Calculated properties

We ran r2SCAN+rVV10 on TeSO (space group P-1) and found that its E_f is -0.51 eV atom⁻¹.
When CoMn₃ZrSc (space group No. 36) is calculated with DFT (r2SCAN), the E_f is -0.17 eV atom⁻¹.
When KP3I4 (space group P-1) is calculated with DFT (r2SCAN), the E_f is -0.43 eV atom⁻¹.
We ran r2SCAN+rVV10 on Ac2O2Se (space group Pnma) and found that its bulk modulus K is 89 GPa.
When SnTiMn₂Ba₄O₁₁ (space group No. 131) is calculated with hybrid DFT (HSE06), the HSE06 mean altermagnetic band splitting is 0.261 eV.
We ran DFT (r2SCAN) on CdHgK₄AsP (space group No. 160) and found that its total magnetic moment per atom is 0.00 μ_B/atom.
We ran r2SCAN+rVV10 on Bi₃ScAs₄ (space group No. 6) and found that its mass density is 7.68 g/cm^3, its energy relative to competing phases is 47 meV/atom, its E_coh is 3.40 eV atom⁻¹ and its electronic density of states at the Fermi level N(EF) is 0.09 per eV per atom.
We ran G0W0 with spin-orbit coupling on Pb₅Se₄Cl₂ (space group No. 12) and found that its theoretical energy gap is 1.06 eV.
When BaRu6O12 (space group P4/n) is calculated with DFT (r2SCAN), the total magnetic moment per atom is 0.00 μ_B/atom.
We ran DFT (r2SCAN) on WMoFe2 (space group R3m) and found that its bulk modulus K is 211 GPa.
We ran DFT (r2SCAN) on the (105) Zr₂PbO₂ surface (space group No. 139) and found that its γ_surf is 1.02 J/m^2.
We ran DFT (r2SCAN) on La₂PNSe₄ (space group No. 14) and found that its total magnetic moment per atom is 0.00 μ_B/atom.
When NdCsTe₄ (space group No. 125) is calculated with hybrid DFT (HSE06) (remark: 4f levels left out), the theoretical minimum direct energy gap is 1.51 eV and the theoretical band gap in the presence of spin-orbit coupling is 0.75 eV.
We ran DFT (r2SCAN) on Al₅PdCu₄O₁₀ (space group No. 166) and found that its total magnetic moment per atom is 0.00 μ_B/atom.
We ran DFT (r2SCAN) on MnMo₂W₂ (space group No. 129) and found that its mean atomic volume is 15.6 Å^3/atom.
When IrFe₇O₁₂ (space group No. 146) is calculated with r2SCAN with spin-orbit coupling in second variation, the r2SCAN orbital moment on the atom with the largest magnetic moment is 0.032 Bohr magnetons.
We ran DFT-PBEsol on FeY₃C (space group No. 63) and found that its total magnetic moment per atom is 0.00 μ_B/atom.
We ran r2SCAN+rVV10 on Th₃La₂ (space group No. 166) and found that its shear modulus G is 28.7 GPa and its Young's modulus is 70 GPa.
When CoHf2O5 (space group Cmcm) is calculated with r2SCAN+U, the mean atomic volume is 13.3 Å^3/atom.
When MoNa₄Se₅ (space group No. 1) is calculated with DFT (r2SCAN), the mean atomic volume is 24.6 Å^3/atom.
When DyFeO3 (space group R3c) is calculated with hybrid HSE06, quasi-harmonic to first order, the mean linear thermal expansivity αV/3 at 300 K from HSE06 is 6.1 10⁻⁶/K, the average linear CTE (300–1000 K, HSE06) is 7.5 10⁻⁶/K, the average Grüneisen parameter at 300 K (HSE06) is 0.90 and the HSE06 thermal pressure coefficient at 300 K is 2.54 MPa/K.
When BiPb₂TlO₄ (space group No. 99) is calculated with r2SCAN+rVV10, the mean atomic volume is 19.9 Å^3/atom.
When YPdPt6Al4 (space group I-4m2) is calculated with DFT (r2SCAN), the E_f is -1.07 eV atom⁻¹.
When AlMnF₇ (space group No. 20) is calculated with r2SCAN+U (remark: the magnetic order is undecided), the largest local moment is 2.36 Bohr magnetons, the saturation magnetisation μ_0M_s is 0.36 T and the min(E_non-FM) − EFM is 0.0 meV per magnetic atom.
We ran r2SCAN+U on BeCu₂AgCs₂F₁₀ (space group No. 8) and found that its mass density is 4.57 g/cm^3 and its energy relative to competing phases is 15 meV/atom.
We ran r2SCAN+U on V₂AlO₄ (space group No. 19) and found that its E_f is -2.69 eV atom⁻¹.
When WTaAlO₇ (space group No. 52) is calculated with r2SCAN+rVV10, the theoretical minimum direct energy gap is 1.98 eV.
We ran DFT (r2SCAN) on Ba2Mn2O5 (space group C2) and found that its E_f is -2.56 eV atom⁻¹.
When NaCl-type chromium monotelluride is calculated with r2SCAN+rVV10, the mean atomic volume is 23.2 Å^3/atom. In the lab, CrTe (P63/mmc) shows a volume of 21.31 Å³/atom (diffraction).
When InMnAs (space group No. 129) is calculated with r2SCAN with spin-orbit coupling in second variation, the r2SCAN orbital moment on the atom with the largest magnetic moment is 0.014 Bohr magnetons.
We ran r2SCAN+rVV10 on rhodium ditelluride (RhTe₂) (space group No. 12) (spin polarization neglected) and found that its mean atomic volume is 23.7 Å^3/atom. As measured, RhTe2 (Pa-3) has a volume of 22.27 Å³/atom (diffraction).
When Sn₂PtCo (space group No. 164) is calculated with DFT-PBEsol, the bulk modulus K is 144 GPa.